{"compound": "NbWO4", "space_group": "Cmmm", "system": "-0.8% biaxial strain in the (001) plane", "method": "PBE", "volume per atom [A^3/atom]": 11.5}
{"compound": "HfTa₄W₂C₇", "space_group": "R3m, No. 160", "method": "r2SCAN", "computed bandgap energy [eV]": 0.00}
{"compound": "ReMoSSe₃", "space_group": "P3m1, No. 156", "method": "LDA (VWN)", "remark": "doubtful", "largest atomic spin magnetic moment [Bohr magnetons]": 0.000}
{"compound": "CsSrF3", "space_group": "Pm-3m", "method": "PET-OMat-S+D3(BJ) (machine-learned potential)", "volume per atom [A^3/atom]": 22.0}
{"compound": "HfSi5C6", "space_group": "P3m1", "method": "SevenNet-l3i5+D3(BJ) (machine-learned potential)", "lowest ω_opt(Γ) (< 0 if imaginary) [cm⁻¹]": 50.46}
{"compound": "MnFe3", "space_group": "C2/m", "system": "+1.5% uniaxial strain along [100]", "method": "MACE-MPA-0 (machine-learned potential)", "energy difference ΔE with respect to the unstrained lattice [meV atom⁻¹]": 1.770, "uniaxial tensile stress (negative in compression) [GPa]": 3.353}
{"compound": "4H-elemental silicon", "method": "LDA", "volume per atom [A^3/atom]": 19.5, "experimental value": "Si (Fd-3m): volume = 20.02 Å³/atom (300 K, diffraction)"}
{"compound": "LiPt6Pd", "space_group": "P4/mmm", "system": "-1% uniaxial strain along [001]", "method": "rSCAN", "DOS within ~0.2 eV of E_F [states/eV per atom]": 0.988}
{"compound": "bcc nickel", "method": "PBE", "volume per atom [A^3/atom]": 11.0, "experimental value": "Ni (Fm-3m): volume = 10.94 Å³/atom (diffraction)"}
{"compound": "InGaO₃", "space_group": "R3c, No. 161", "method": "HSE06@PBE", "computed lowest direct band-gap energy E_dir [eV]": 3.382, "experimental value": "InGaO3 (β-Ga2O3 type, C2/m): band gap = 3.3 eV (approximate)"}
{"compound": "L12 Au₃Ni", "system": "P = 2 GPa", "method": "EAM (force field)", "volume per atom [A^3/atom]": 15.4}
{"compound": "Mg₂BiVO₆", "space_group": "Cmcm, No. 63", "method": "PBE+U", "heat of formation [eV atom⁻¹]": -2.54}
{"compound": "silver tantalate", "space_group": "R3̄c, No. 167", "system": "+1.5% axial strain along [0001] at fixed cross-section", "method": "PBEsol", "remark": "without LO-TO splitting", "maximum zone-center phonon frequency (no LO-TO splitting) [cm⁻¹]": 888}
{"compound": "Ti2NF2I", "space_group": "Pmmm", "method": "PBEsol", "ρ_calc [g/cm³]": 4.968, "average nearest-neighbour interatomic distance [angstrom]": 2.132, "lattice constant a [angstrom]": 3.219, "cell length b [angstrom]": 3.904, "c [angstrom]": 7.305, "mean distance between the iodine site and the 4 closest atoms [angstrom]": 2.897}
{"compound": "fluorite-type lead difluoride", "system": "+2.4% (001) biaxial strain", "method": "SCAN", "volume per atom [A^3/atom]": 17.1, "experimental value": "unstrained PbF2 (Fm-3m): volume = 17.46 Å³/atom (diffraction)"}
{"compound": "AgNa₇O₄", "space_group": "R3̄m, No. 166", "method": "PBE", "remark": "doubtful: it includes the strain energy of another functional's geometry", "heat of formation [eV atom⁻¹]": -0.89}
{"compound": "Hg₂Cd₃S₄Se", "space_group": "R3m, No. 160", "method": "PET-MAD-S 1.6 (machine-learned potential)", "Hill shear modulus [GPa]": 13.67, "Young's modulus (Voigt–Reuss–Hill average) [GPa]": 37.94, "elastic modulus C11 [GPa]": 75.54, "elastic modulus C12 [GPa]": 49.75, "elastic modulus C13 [GPa]": 42.68, "elastic modulus C33 [GPa]": 84.32}
{"compound": "In2GaAlO6", "space_group": "R3", "system": "+1.5% biaxial strain in the (11-20) plane, other dimensions held", "method": "PBEsol", "average nearest-neighbour interatomic distance [angstrom]": 1.994, "shortest Al–neighbor distance in the first coordination shell [angstrom]": 1.941, "longest Al bond length in the first coordination shell [angstrom]": 1.991}
{"compound": "L12 Pt₃In", "space_group": "Pm3̄m, No. 221", "method": "PBEsol", "DOS within ~0.2 eV of E_F [states/eV per atom]": 0.750, "average band velocity magnitude at E_F [10⁵ m/s]": 3.922, "Hill shear modulus [GPa]": 76.34, "Young's modulus (Voigt–Reuss–Hill average) [GPa]": 206.1, "elastic modulus C11 [GPa]": 299.7, "elastic modulus C12 [GPa]": 193.3}
{"compound": "Pb2ZrTiO6", "space_group": "I4mm", "system": "+1% biaxial strain in the (001) plane", "method": "PBEsol", "strain along the (001) plane normal [%]": -1.225}
{"compound": "Sc₂SeTe₂", "system": "2D slab", "method": "r2SCAN", "ionization potential (IP) [eV]": 5.69}
{"compound": "Ta2As3P", "space_group": "Cm", "system": "-1% uniaxial strain along [001]", "method": "PBEsol", "lattice constant a [angstrom]": 9.201, "cell length b [angstrom]": 3.338, "c [angstrom]": 7.620, "ρ_calc [g/cm³]": 10.02, "average nearest-neighbour interatomic distance [angstrom]": 2.558, "shortest As–neighbor distance in the first coordination shell [angstrom]": 2.407}
{"compound": "BaSrZr₂O₆", "space_group": "Amm2, No. 38", "method": "SevenNet-l3i5+D3(BJ) (machine-learned potential)", "lowest ω_opt(Γ) (< 0 if imaginary) [cm⁻¹]": -32.65}
{"compound": "W₄Mo₃N₇", "space_group": "P3m1, No. 156", "method": "revTPSS", "remark": "doubtful: it includes the strain energy of another functional's geometry", "energy relative to the P6̄m2 ordering with 21% unlike pairs [meV atom⁻¹]": 5.916}
{"compound": "AuAg₂Sn", "space_group": "Amm2, No. 38", "system": "using the AuCu₂Sn cell parameters", "method": "PW91", "DOS within ~0.2 eV of E_F [states/eV per atom]": 0.242}
{"compound": "1T-platinum(IV) selenide", "system": "+1% (0001) biaxial strain", "method": "PBE+D3(BJ)", "volume per atom [A^3/atom]": 19.9, "experimental value": "unstrained PtSe2 (P-3m1): volume = 20.18 Å³/atom (diffraction)"}
{"compound": "TiNbRu4Al2", "space_group": "Pmm2", "method": "PBEsol", "heat of formation [eV atom⁻¹]": -0.39}
{"compound": "Pb₂SnTiO₆", "space_group": "Pmm2, No. 25", "method": "PBE", "remark": "doubtful: it includes the strain energy of another functional's geometry", "heat of formation [eV atom⁻¹]": -1.81}
{"compound": "tetragonal hafnium dioxide", "system": "-1.5% [001] uniaxial strain", "method": "GW (G₀W₀@PBE)", "computed lowest direct band-gap energy E_dir [eV]": 6.286, "experimental value": "unstrained HfO2 (phase not stated): smallest direct gap = 5.9 eV"}
{"compound": "In₂GaAlN₄", "space_group": "Pm, No. 6", "system": "+1% (010) biaxial strain", "method": "PBE0@PBE", "computed lowest direct band-gap energy E_dir [eV]": 2.360}
{"compound": "TiMoP", "space_group": "Pmn2₁, No. 31", "method": "PBEsol", "DOS within ~0.4 eV of E_F [states/eV per atom]": 0.576}
{"compound": "HgZn5Te6", "space_group": "Cm", "method": "LDA", "heat of formation [eV atom⁻¹]": -0.37}